VCd7Ag16Si8O32 (No. 1) | r²SCAN (remark: the magnetic order is undecided) | maximum local moment m_max 1.44 μ_B | saturation magnetic polarisation J_s 0.03 T | absolute DOS spin polarization at E_F 2 % | energy gain of the FM state over the most stable alternative spin configuration 0.0 meV per magnetic atom
Ga2CoF9 (No. 12) | r²SCAN | maximum local moment m_max 3.10 μ_B | saturation magnetic polarisation J_s 0.00 T | energy gain of the FM state over the most stable alternative spin configuration -11 meV per magnetic atom
FeNi2SbO6 (No. 146) | r²SCAN | maximum local moment m_max 3.85 μ_B | saturation magnetic polarisation J_s 0.00 T | energy gain of the FM state over the most stable alternative spin configuration -47 meV per magnetic atom
orthorhombic FeLi2Cl4 (No. 74) | r2SCAN+U+rVV10 | maximum local moment m_max 3.60 μ_B | saturation magnetic polarisation J_s 0.00 T | energy gain of the FM state over the most stable alternative spin configuration -1 meV per magnetic atom
Sn2Gd2O7 (No. 227) | HSE | maximum local moment m_max 6.86 μ_B | saturation magnetic polarisation J_s 0.00 T | energy gain of the FM state over the most stable alternative spin configuration -1 meV per magnetic atom [lab value: ordered moment 6 μB (pyrochlore, for Gd, 0.1 K, powder neutron diffraction)]
Co8(BO4)(PO4)3F4 (P1) | r2SCAN+U | maximum local moment m_max 2.90 μ_B | saturation magnetic polarisation J_s 0.00 T | energy gain of the FM state over the most stable alternative spin configuration -19 meV per magnetic atom
RhTiGe (No. 46) | r²SCAN | maximum local moment m_max 0.48 μ_B | saturation magnetic polarisation J_s 0.14 T | absolute DOS spin polarization at E_F 4 %
Ba24Sr11CrO36 (Pm) | r2SCAN0 (remark: the magnetic order is undecided) | maximum local moment m_max 3.11 μ_B | saturation magnetic polarisation J_s 0.03 T
Heusler MnRh2Ge (No. 225) | r²SCAN | maximum local moment m_max 3.88 μ_B | saturation magnetic polarisation J_s 1.06 T | absolute DOS spin polarization at E_F 85 % | energy gain of the FM state over the most stable alternative spin configuration 152 meV per magnetic atom [lab value: saturation moment per atom 1.07 μB (L21, spontaneous magnetisation at 4.2 or 5 K)]
IrCrO4 (No. 65) | r²SCAN (remark: the magnetic order is undecided) | maximum local moment m_max 2.02 μ_B | saturation magnetic polarisation J_s 0.27 T | absolute DOS spin polarization at E_F 12 % | energy gain of the FM state over the most stable alternative spin configuration 3 meV per magnetic atom
IrSc2O6 (No. 150) | r²SCAN | maximum local moment m_max 1.14 μ_B | saturation magnetic polarisation J_s 0.00 T | energy gain of the FM state over the most stable alternative spin configuration -54 meV per magnetic atom
YGa8V7O24 (P-3m1) | r2SCAN+U (remark: the magnetic order is undecided) | maximum local moment m_max 1.62 μ_B | saturation magnetic polarisation J_s 0.39 T | energy gain of the FM state over the most stable alternative spin configuration 0.0 meV per magnetic atom
Co2Ca3O7 (No. 36) | r²SCAN | maximum local moment m_max 0.87 μ_B | saturation magnetic polarisation J_s 0.00 T | energy gain of the FM state over the most stable alternative spin configuration -6 meV per magnetic atom
Mo5GdO8 (No. 14) | r2SCAN+U | maximum local moment m_max 6.87 μ_B | saturation magnetic polarisation J_s 0.00 T | energy gain of the FM state over the most stable alternative spin configuration -269 meV per magnetic atom
Gd8Ga7AlO24 (P-1) | r²SCAN (remark: the magnetic order is undecided) | maximum local moment m_max 6.86 μ_B | saturation magnetic polarisation J_s 0.00 T | energy gain of the FM state over the most stable alternative spin configuration -2 meV per magnetic atom
UIrGe (Pnma) | r2SCAN+rVV10 | maximum local moment m_max 1.90 μ_B | saturation magnetic polarisation J_s 0.00 T | absolute DOS spin polarization at E_F 0.00 % | energy gain of the FM state over the most stable alternative spin configuration -48 meV per magnetic atom [lab value: ordered moment 0.36 μB (TiNiSi type, single crystal, for U, 1.8 K, neutron diffraction)]